Benchmark for YMoB4 (Pbam)

Volume: experiment: 10.51 Å³/atom (diffraction) | calculated: hybrid DFT (HSE06) 10.46 Å³/atom; r²SCAN+rVV10 10.54 Å³/atom; DFT (r2SCAN) 10.58 Å³/atom
Band gap: experiment: 0.28 eV (resistivity vs temperature) | calculated: r²SCAN+rVV10 0.31 eV; evGW0 0.40 eV; G0W0@r²SCAN 0.39 eV; DD-r²SCANH with spin-orbit coupling 0.41 eV; hybrid DFT (HSE06) 0.52 eV; GW (G0W0@r²SCAN) 0.40 eV; G0W0@r²SCAN, by G0W0, as the ionisation rates use it 0.39 eV; DFT (r2SCAN) 0.32 eV; G0W0 with spin-orbit coupling 0.40 eV